DFT results

r²SCAN gives Pt substituting for Ir (site 1 of 3) in Ir5Al in Cmmm (1 in 30) an average DOS within approximately ±0.4 eV of the Fermi level of 0.815 states/eV per atom.
AM05 predicts that La2MnZnN in P4/mmm has an average DOS within approximately ±0.4 eV of the Fermi level of 0.736 states/eV per atom and a maximum atom-resolved spin moment of 2.817 μB.
PBEsol predicts that bismuth substituting for copper in orthorhombic Ba2CuO3 in Immm (20% Bi-doped) (remark: doubtful: the cells may differ in a second way, such as a distortion that only some of them made, so their differences needn't come from the stated change) has an average DOS within approximately ±0.4 eV of the Fermi level of 0.194 states/eV per atom.
r²SCAN predicts that neutral interstitial silver in orthorhombic Au2Ag in Cmcm (calculated in a cell of 36 atoms) (remark: doubtful) has an average DOS within approximately ±0.4 eV of the Fermi level of 0.254 states/eV per atom.
rev-vdW-DF2 predicts that Ca substituting for Sc in K2ScRuO6 in Fm-3m (1 in 4) has an average DOS within approximately ±0.4 eV of the Fermi level of 0.385 states/eV per atom.
HISS gives gold substituting for ruthenium in L12 NbRu3 (1-in-24 replacement) an average DOS within approximately ±0.4 eV of the Fermi level of 0.739 states/eV per atom.
Experimentally, EuCu2Ge2 (I4/mmm) has an ordered moment of 6.7 μB (polycrystal, for Eu, 5 K, neutron powder diffraction). PBEsol gives orthorhombic EuCu2Ge2 in Fmmm an average DOS within approximately ±0.4 eV of the Fermi level of 1.549 states/eV per atom, a spin polarisation of the electronic states near the Fermi level of 79.80 % and a maximum atom-resolved spin moment of 6.441 μB.
r²SCAN gives a neutral vacancy on the palladium sublattice in rhombohedral Ba2Pd3In in R-3m (calculated in a cell of 24 atoms) an average DOS within approximately ±0.4 eV of the Fermi level of 0.559 states/eV per atom.
PBEsol predicts that a neutral Pd vacancy in CrPt4PdP in P4/mmm (28-atom cell) has an average DOS within approximately ±0.4 eV of the Fermi level of 0.734 states/eV per atom, a spin polarisation of the electronic states near the Fermi level of 69.14 %, a net spin magnetisation per cell of 12.57 μB and a maximum atom-resolved spin moment of 2.981 μB.
r²SCAN gives a neutral B interstitial in CaB2NbO6 in R-3 (40-atom cell) an average DOS within approximately ±0.4 eV of the Fermi level of 0.360 states/eV per atom.
PBEsol predicts that orthorhombic MnNiZnCd5 in Amm2 has an average DOS within approximately ±0.4 eV of the Fermi level of 0.468 states/eV per atom, a spin polarisation of the electronic states near the Fermi level of -33.73 % and a maximum atom-resolved spin moment of 3.442 μB.
r2SCAN-L predicts that mercury substituting for zinc in orthorhombic Pt5PdZn2 in Pbam (1-in-8 replacement) has an average DOS within approximately ±0.4 eV of the Fermi level of 0.816 states/eV per atom.